In experiments on unstrained YCrO3 (orthorhombic perovskite, Pnma), the ordered moment is 2.45 μB (for Cr, 12 K, neutron powder diffraction). DFT-HSE06 gives orthorhombic yttrium chromite in Pnma (+1.6% [100] uniaxial strain) (remark: not the ground state) a maximum site-projected spin moment of 2.842 Bohr magnetons.

AM05 predicts that tetragonal FeNi5 in P4/mmm ((001) biaxial strain, ε = +3%) has a net magnetization of 0.95 μB/atom.

DFT-PBEsol gives tetragonal ScZr3Cu4 in I4/mmm (I4/mmm ordered phase, 50% dissimilar pairs) a N(E) within ~0.4 eV of E_F of 1.103 states/eV per atom and a ΔE relative to the P4/mmm configuration of 8.658 meV atom⁻¹.

PET-MAD-S 1.6 (machine-learned potential) gives BaMgF2 in R-3m an arithmetic mean of the Voigt and Reuss shear moduli of 17.33 GPa, an E_Hill of 46.51 GPa, an elastic constant C11 of 68.98 GPa, an elastic constant C12 of 40.23 GPa, an elastic constant C13 of 37.46 GPa and an elastic constant C33 of 72.88 GPa.